DFT results

compound & symmetry & functional & result & measured \\
\hline
3R-calcium disilicide & - & PBEsol & phonon contribution to the basal-plane electrical resistivity at room temperature 40.08 μΩ-cm; ρph(300 K) along c 27.68 μΩ-cm; electron mean free path λ (300 K) 13.28 nm & resistivity 33.2 μΩ cm (3-layer polytype, polycrystal, 273 K) \\
MoP & P-6m2 & PBEsol & phonon contribution to the basal-plane electrical resistivity at room temperature 11.49 μΩ-cm; ρph(300 K) along c 8.298 μΩ-cm; e-ph coupling constant 0.266; electron mean free path λ (300 K) 11.23 nm & - \\